Computed values

GaAlP<sub>2</sub>Te<sub>4</sub>Se<sub>4</sub> (P1) was studied in HSE, where its compression modulus equals 17 GPa. Within r²SCAN, a (10-10) slab of La-Pd-Ga compound LaPd<sub>2</sub>Ga (P6<sub>3</sub>/mmc) (7.6 Å thin film) (remark: doubtful) is found to have a density of states within about 0.2 eV of the Fermi energy of 0.577 states/eV per atom. A (11-20) slab of MgHg<sub>2</sub>ZnS<sub>4</sub> (magnesium mercury zinc sulfide) (R3m) (8.0 Å thin film) was studied in AM05, where its CBM depth below vacuum equals 4.04 eV. Within HSE, a (110) slab of Pt-In compound Pt<sub>5</sub>In<sub>2</sub> (Cccm) (11.9 Å thin film) is found to have a WF of 4.80 eV. A sheet of SnP2O6F2 (P-3) (2 layers) was studied in HSEsol, where its calculated E<sub>g</sub> equals 6.66 eV. As substituting for Se (next to 3 Hf) in Hf2PtS4Se2 (P3m1) (12.5% As) was studied in DD-r2SCANH, where its calculated largest E<sub>g</sub> near the Fermi energy equals 0.432 eV and its calculated occupied-unoccupied gap equals 0.000 eV. Within r2SCAN+SOC, neutral interstitial H in Ta-Mo compound Ta<sub>3</sub>Mo<sub>2</sub> (I4/mmm) (25-atom host supercell, Mo-rich regime) is found to have an E<sub>f</sub> of -0.35 eV. When undoped ZrO2 (P21/c) is measured, the band gap is 5.5 eV. Within r2SCAN+D3(BJ), an Au atom occupying a Zr lattice site in monoclinic ZrO<sub>2</sub> (P2<sub>1</sub>/c) (on 1 of 8 sublattice sites) (remark: doubtful) is found to have a calculated largest E<sub>g</sub> near the Fermi energy of 1.892 eV. Within EV93, a N atom occupying an O lattice site (next to 1 Nb and 2 V) in VNbO<sub>4</sub> (vanadium niobium oxide) (I-4m2) (on 1 of 20 sublattice sites) is found to have a density of states within about 0.4 eV of the Fermi energy of 0.347 states/eV per atom, a spin polarization around the Fermi energy of 74.20 %, a net spin magnetic moment per cell of 6.375 Bohr magnetons and a largest local spin magnetic moment μ<sub>spin</sub> of 1.768 Bohr magnetons. Within r2SCAN+rVV10, a Br atom occupying a S lattice site (site 1 of 5) in Sn<sub>3</sub>Pt<sub>2</sub>S<sub>10</sub> (tin platinum sulfide) (C2/m) (on 1 of 30 sublattice sites) is found to have a calculated largest E<sub>g</sub> near the Fermi energy of 1.430 eV and a calculated occupied-unoccupied gap of 0.000 eV. The (100) surface of CsNaPo (P4/nmm) (5.4 Å film) was studied in LDA, where its ionisation energy equals 2.98 eV. Within GGA-PBEsol, a P atom occupying a Si lattice site in Ga<sub>2</sub>SiTe (I-42d) (on 1 of 8 sublattice sites) is found to have a ΔE<sub>sub</sub> of -0.15 eV.